graphite (C) [P6₃/mmc], nanosheet, N = 4 layers by LDA (VWN) -> theoretical VBM–CBM gap 0.0 eV; vs experiment: C (P63/mmc): band gap 0.0 eV (film, 1 layer, electrical transport in field-effect transistors)
NiBi₂(001) surface [C2/m], 16.4 Å thin film by LDA -> density of states within about 0.2 eV of the Fermi energy 0.548 states/eV per atom
defect chalcopyrite ZnGa₂Te₄, neutral antisite Ga on the Zn sublattice (Ga_Zn), 35-atom supercell, referenced to the pure elements by PET-OMat-S (machine-learned potential) -> formation energy E_f 0.5 eV
SnGe, (100) slab, with a thickness of about 11 Å by PBEsol -> a-axis lattice constant 5.336 Å, length of lattice vector b 6.419 Å, mean nearest-neighbor separation 2.714 Å, thickness between the outermost atoms 9.776 Å
Cr₃AlO₄Cl₄ [Amm2] by rev-vdW-DF2 -> formation enthalpy -1.9 eV per atom
Au2S3 [Fdd2] by r²SCAN -> theoretical Eg (direct) 0.292 eV
Ga₆NP₂As₃ [Cm] by r²SCAN -> formation enthalpy -0.4 eV per atom
CoCu₂ [P3̄m1] by revPBE -> net magnetization 0.5 μ_B/atom
LiBeP [P4/nmm], neutral missing P atom (v_P), supercell size: 48 atoms by vdW-DF (remark: doubtful) -> total magnetic moment per cell 0.001 μ_B, largest local spin magnetic moment μ_spin 0.000 μ_B
ZrMo₂N₃(010) surface [Cmc2₁], 22.5 Å thin film by MACE-MPA-0 (machine-learned potential) -> γ_surf 1.5 J/m²
TiTaSi₄(100) surface [Pmma], 3.6 Å thin film by LDA -> density of states within about 0.2 eV of the Fermi energy 0.726 states/eV per atom
ThCr2Si2-type BaPd2As2 [I4/mmm], Y substituting for Ba, 1 in 5 by r²SCAN -> ΔE_sub -0.1 eV
GaAlNAs(112̄0) surface [P3m1], 5.3 Å thin film by PBEsol -> γ_surf 0.5 J/m²
BN [P6̄m2], neutral missing N atom (v_N) (site 2 of 2), supercell size: 48 atoms by SCAN -> total magnetic moment per cell 1 μ_B, largest local spin magnetic moment μ_spin 0.099 μ_B
half-Heusler ScAuSn(110) surface, 4.5 Å thin film by PBEsol -> mean nearest-neighbor separation 2.687 Å, film thickness (nucleus to nucleus) 2.504 Å, shortest interatomic distance d_min 2.613 Å
CoNi₃Si₈ [Cmmm], Ag replacing Ni (Ag_Ni) (site 1 of 2), 1/6 substitution by r²SCAN -> density of states within about 0.4 eV of the Fermi energy 0.232 states/eV per atom
TiTa₂NbAl₁₂ [Pmmm], neutral antisite Al on the Ta sublattice (Al_Ta), supercell size: 32 atoms by PBE -> mean outward NN displacement Δr around the defect 0.022 Å, maximum host-atom displacement Δr_max 0.046 Å
MnFe6 [C2/m], (100) surface, 13.1 Å film by BLYP -> vacuum work function 3.6 eV
RuZnB₄(110) surface [Pmm2], 9.8 Å thin film by PET-OMat-S (machine-learned potential) -> γ_surf 0.5 J/m²
HfZrGe₂O₈ [I4̄], Ga replacing Ge (Ga_Ge) (site 2 of 2), dopant: Ga, 25% by r²SCAN -> theoretical largest Eg near the Fermi energy 4.559 eV, theoretical energy gap between occupied and unoccupied states 0.000 eV
Sn₂SSe(100) surface [Pmn2₁], 8.2 Å thin film by PBEsol (remark: doubtful: it includes the strain energy of another functional's geometry) -> γ_surf 0.4 J/m²
hexagonal GeO₂(0001) surface, 9.5 Å thin film by SCAN -> E_vac − E_VBM 8.6 eV
RbBiO₂(001) surface [C2/c], 7.6 Å thin film by PBEsol -> theoretical Eg (direct) 1.952 eV
Ge₃SSeTe(112̄0) surface [P3m1], 7.9 Å thin film by r²SCAN -> E_vac − E_CBM 3.9 eV